{"formula": "Ag2Al2S2TeSe", "sg": "P1", "xc": "rMS-RPBEl", "directional harmonic mean hole mass ⟨1/m_h*⟩⁻¹ [mₑ]": 0.497, "mixing energy relative to AgAlSTe and AgAlSSe in the Cc structure [meV per atom]": 3.830}
{"formula": "Y8As3Te4Se", "sg": "R-3m", "case": "neutral Te vacancy (site 2 of 2), 32-atom cell", "xc": "r²SCAN", "average outward displacement of the defect's nearest neighbors [Å]": -0.066, "maximum host-atom displacement [Å]": 0.079}
{"formula": "RhPd7", "sg": "Fm-3m", "case": "Pt substituting for Rh, 1 in 4", "xc": "GGA-PBEsol", "average DOS within approximately ±0.4 eV of the Fermi level [states/eV per atom]": 1.685}
{"formula": "SrIrCoSi2", "sg": "I-4m2", "case": "Rh substituting for Co, 1 in 5", "xc": "r²SCAN", "average DOS within approximately ±0.4 eV of the Fermi level [states/eV per atom]": 0.341}
{"formula": "Ti3Te", "sg": "Pm-3n, no. 223", "case": "Ti_Te^0, 32-atom supercell", "xc": "HSE", "average DOS within approximately ±0.4 eV of the Fermi level [states/eV per atom]": 1.008}
{"formula": "CrB-type niobium monoboride", "sg": "Cmcm, no. 63", "experiment": "volume 11.39 Å³/atom (diffraction)", "xc": "r²SCAN+D3(BJ)-ATM", "mean atomic volume [A^3/atom]": 11}
{"formula": "MnSb4Se7", "sg": "C2/m, no. 12", "case": "Cu_i^0, 36-atom host supercell, chemical potentials taken from the elemental phases", "xc": "r²SCAN", "remark": "not the ground state", "defect formation enthalpy ΔH_f [eV]": 0.7}
{"formula": "Ta2NbAl2", "sg": "P4/mbm", "case": "(100) surface, 13.9 Å film", "xc": "HSE", "theoretical E_gap [eV]": 0.0}
{"formula": "As2OS2", "sg": "P1, no. 1", "case": "V_As^0 (site 4 of 4), 30-atom host supercell, chemical potentials taken from the elemental phases", "xc": "SevenNet-l3i5+D3(BJ) (machine-learned potential)", "defect formation enthalpy ΔH_f [eV]": 1.1}
{"formula": "Sc2AgGa2", "sg": "C2/m, no. 12", "case": "(010)-oriented surface, t_film = 4.2 Å", "xc": "r²SCAN", "average nearest-neighbour interatomic distance [Å]": 2.667, "distance between the top and bottom atomic planes of the slab [Å]": 2.545, "minimum interatomic distance [Å]": 2.548}
{"formula": "Mg2MnRh3", "sg": "P4/mmm, no. 123", "case": "V_Mg^0, 24-atom host supercell, chemical potentials taken from the elemental phases", "xc": "GGA-PBEsol", "defect formation enthalpy ΔH_f [eV]": 3.2}
{"formula": "YInSe3", "sg": "P21/m", "case": "(010) surface, 6.2 Å film", "xc": "r²SCAN", "EA [eV]": 3.4}